Within DFT-PBE, Al4PBi2Sb (Pmm2) (remark: doubtful: it includes the strain energy of another functional's geometry) is found to have a formation energy of -0.10 eV per atom. Within DFT-PBEsol, In4N3P (P3m1) is found to have a formation energy of 0.07 eV per atom. Ba3PbS4 (Pm-3m) was studied in optB88-vdW, where its formation energy equals -1.98 eV per atom. Within PBE+U, Tl2MnO3 (Pnma) is found to have a formation energy of -1.33 eV per atom. Within DFT-PBEsol, β-Si3N4 (starting from the P63/m structure) is found to have a formation energy of -1.22 eV per atom. Experimentally, it has a formation enthalpy of -828 kJ/mol, or -1.226 eV/atom (powder, 298.15 K, fluorine combustion calorimetry). Within rev-vdW-DF2, Pb2Bi2Te5 (P-3m1) is found to have a formation energy of -0.24 eV per atom. Experiment gives it a formation enthalpy of -225 kJ/mol. Within DFT-PBE, ZnSnO3 (R3c) is found to have a formation energy of -1.52 eV per atom. Within DFT (LDA), TaW2ReS8 (P2/m) (remark: doubtful: it includes the strain energy of another functional's geometry) is found to have a formation energy of -0.77 eV per atom. HfTiSi2 (Pmmm) was studied in DFT-PBEsol, where its formation energy equals -0.56 eV per atom. GeSi5C5Sn (Cm) was studied in MACE-MPA-0 (machine-learned potential), where its formation energy equals 0.21 eV per atom. NbMoSe4 (P-6m2) was studied in PBE+D3(BJ), where its formation energy equals -0.75 eV per atom. Within MACE-MPA-0 (machine-learned potential), RbO (F-43m) is found to have a formation energy of -0.68 eV per atom. In experiments on Rb2O2 (Immm), the formation enthalpy is -472 kJ/mol (298 K).